Calculated properties

We ran PBE0@PBE on the (110) surface of zinc-blende SnC (F-43m) (5.3 Å film, hydrogen-capped) and found that its calculated Eg is 3.8 eV. When InGaAlAs3 (P3m1) is calculated with DFT-HSE06, the calculated Eg is 0.8 eV. When the (110) surface of zinc-blende CdSe (F-43m) (6.4 Å film) is calculated with DFT-HSE06, the calculated Eg is 2.4 eV. Experimentally, bulk CdSe (zincblende, F-43m) has a band gap of 1.7 eV (300 K). When a zinc germanate(110) slab (I-42d) (10.1-Å-thick slab) is calculated with HSE06@PBE, the calculated Eg is 3.5 eV. In experiments on bulk Zn2GeO4 (R-3), the band gap is 4.68 eV. When Fe2CoNi (P4/mmm) is calculated with revPBE, the calculated Eg is 0.0 eV. We ran DFT-PBE on Li2ZnCdAs2 (P-4m2) (remark: doubtful: the gap is so narrow that the bands may be crossed or inverted) and found that its calculated Eg is 0.1 eV. When NaLiC2 (Imm2) is calculated with HSE06@PBE, the calculated Eg is 4.7 eV. We ran DFT-PBEsol on NiMoP2 (P63/mmc) and found that its calculated Eg is 0.0 eV. When a rutile-type silica(001) slab (6.7-Å-thick slab) is calculated with DFT-HSE06, the calculated Eg is 4.3 eV. In experiments on bulk SiO2 (P42/mnm), the optical gap is 8.75 eV (single crystal, 290 K, optical absorption threshold). We ran HSE06@PBE on a GaBP2(11-20) slab (P3m1) (7.0-Å-thick slab) and found that its calculated Eg is 1.7 eV. We ran DFT-PBEsol on a CdHgZnTe3(100) slab (Imm2) (9.0-Å-thick slab) and found that its calculated Eg is 1.1 eV. We ran DFT (LDA) on a sheet of WMo3O12 (Amm2) (1 layer) and found that its calculated Eg is 0.0 eV. When a two-dimensional structure of tin monoxide (Pmn21) (thickness of 4 layers) is calculated with r²SCAN+rVV10, the calculated Eg is 1.8 eV. In the lab, SnO (P4/nmm) shows an optical gap of 4.2 eV (nanostructure, 1 layer, electron energy-loss onset). When MgZn3O4 (Amm2) is calculated with DFT-PBEsol, the calculated Eg is 1.2 eV. In the lab, Mg0.25Zn0.75O (alloy, wurtzite, P63mc) shows a band gap of 3.8 eV (film, 300 K, optical absorption). When CdMgSSe (R3m) is calculated with HSE06@PBE, the calculated Eg is 2.2 eV. When InGaSe2 (P3m1) is calculated with r²SCAN+D4, the calculated Eg is 0.9 eV. When a Hg2SeTe(11-20) slab (R3m) (4.5-Å-thick slab) is calculated with DFT-PBEsol, the calculated Eg is 1.2 eV. We ran DFT-PBE on a (110) slab of YCu (≈7 Å thick, Y → Gd substitution at the outermost Y sites) and found that its calculated Eg is 0.0 eV. When a two-dimensional structure of beta-indium monoselenide (P63/mmc) (thickness of 2 layers) is calculated with r²SCAN+D3(BJ), the calculated Eg is 1.5 eV. In experiments on bulk InSe (P63/mmc), the band gap is 1.34 eV (12 K, photoluminescence). When a Cd3SeTe2(11-20) slab (P3m1) (9.2-Å-thick slab) is calculated with HSE06@PBE, the calculated Eg is 1.9 eV. We ran DFT-PBE on a c-boron nitride(110) slab (9.0-Å-thick slab) and found that its calculated Eg is 2.3 eV. As measured, bulk BN (zincblende, F-43m) has a band gap of 6.4 eV (300 K, indirect). We ran HSEsol on Y4Hf2TiSnO14 (C2/m) and found that its calculated Eg is 4.7 eV. We ran DFT-PBEsol on a Co2Sb(100) slab (P4/nmm) (3.7-Å-thick slab) and found that its calculated Eg is 0.0 eV. When a two-dimensional structure of WMoSe3Te (C2/m) (1 monolayer) is calculated with DFT-HSE06, the calculated Eg is 1.8 eV.